First-principles data

S2Sn (space group Fm-3m) | MS1 | density of states within about 0.4 eV of the Fermi level 0.800 states/eV per atom
perovskite LaO3Sc, Hf on the Sc site, 1 out of 8 | vdW-DF-cx (remark: doubtful: it includes the strain energy of another functional's geometry) | substitution energy 1.75 eV
AuKTe (space group P63/mmc) | r²SCAN+rVV10 | formation energy -0.74 eV/atom
Ca2Cu3Ge4Zn (space group P-4m2), neutral B interstitial defect, supercell size: 30 atoms | HSEsol | density of states within about 0.4 eV of the Fermi level 0.269 states/eV per atom
Cd2Mg2S3Se (space group Cm), neutral Mg monovacancy (next to 3 S and 1 Se), supercell size: 32 atoms | HSE06 | computed widest gap near the Fermi level 1.085 eV | computed gap between filled and empty levels 0.750 eV | net spin moment of the cell 2 μB | largest spin moment on one atom 0.323 μB
K2Se4SnTh (space group P2/m), neutral Th monovacancy, supercell size: 32 atoms | HSE06 | computed widest gap near the Fermi level 1.363 eV | computed gap between filled and empty levels 1.225 eV
Y2ZnMnO6 (space group C2/m), V substituting for Mn, 1 in 4 | r²SCAN+rVV10 | substitution energy -1.29 eV
AuMgSb (space group F-43m), (110) facet, 9.1 Å thick film | v2-sregTM | density of states within about 0.2 eV of the Fermi level 0.157 states/eV per atom
MoS8TiV2 (space group Pmm2), Pb on the vanadium site (site 2 of 2), 1 out of 4 | r²SCAN+rVV10 | density of states within about 0.4 eV of the Fermi level 0.428 states/eV per atom | spin polarisation near the Fermi level 30.35 % | net spin moment of the cell 3.005 μB | largest spin moment on one atom 1.067 μB
inverse spinel In2MgO4 (space group Imma) | r2SCAN | computed widest gap near the Fermi level 2.013 eV | computed gap between filled and empty levels 2.013 eV
La3Zn2Ga (space group P4/mmm), Li substituting for Zn, 1 in 8 | MGGAC | density of states within about 0.4 eV of the Fermi level 0.863 states/eV per atom
CaNbO6V (space group Cm) | LDA (remark: doubtful: it includes the strain energy of another functional's geometry) | energy of mixing from CaV2O6 and CaNb2O6 in the C2/m structure 5.941 meV/atom
BiPd2 (space group P-62m) | PET-MAD-S 1.6 (machine-learned potential) | formation energy -0.18 eV/atom
Ti4TaRu (space group C2/m) | PBEsol | density of states within about 0.2 eV of the Fermi level 1.215 states/eV per atom | shear modulus (Hill average) 63.53 GPa | Young's modulus (Hill average) 168.5 GPa | Poisson's ratio (Hill average) 0.326 | longitudinal speed of sound in a polycrystal 5.449 km/s | transverse speed of sound in a polycrystal 2.770 km/s
In3S2Se2 (space group C2/m), (010) facet, 9.6 Å thick film | HSE06 (remark: doubtful: it includes the strain energy of another functional's geometry) | surface energy 0.27 J/m2
NScZr (space group P3m1), P on the N site, 1 out of 9 | r²SCAN+D3(BJ)-ATM | substitution energy 1.82 eV
CuV3 (space group Cmmm), (010) facet, 9.7 Å thick film | optB88-vdW | computed band gap 0.00 eV
Ta4Mo (space group R-3m), (0001) surface, 14.1 Å film | r2SCAN | work function 3.59 eV
Y2HfPt3Si4 (space group P-4m2), Ni substituting for Pt (8-fold site), 1 in 9 | HISS | density of states within about 0.4 eV of the Fermi level 0.249 states/eV per atom
B4Mo2Ti3W (space group Amm2), neutral B monovacancy (site 1 of 3), supercell size: 30 atoms | OFR2 | density of states within about 0.4 eV of the Fermi level 0.444 states/eV per atom
Y3CuO (space group Cmcm), neutral Cu vacancy, 30-atom cell | HSEsol | density of states within about 0.4 eV of the Fermi level 0.639 states/eV per atom
AlCuSe2 (space group P42/m) | r²SCAN+D3(BJ) | computed band gap 2.55 eV [expt.: AlCuSe2 (I-42d): band gap = 2.61 eV (diffuse reflectance)]
At3La (space group Cmcm), two-dimensional structure, 2L | LDA | hole mass (harmonic mean over directions) 0.335 m_e
Al3In2O8 (space group C2/m) | r2SCAN | volume 10.5 Å³/atom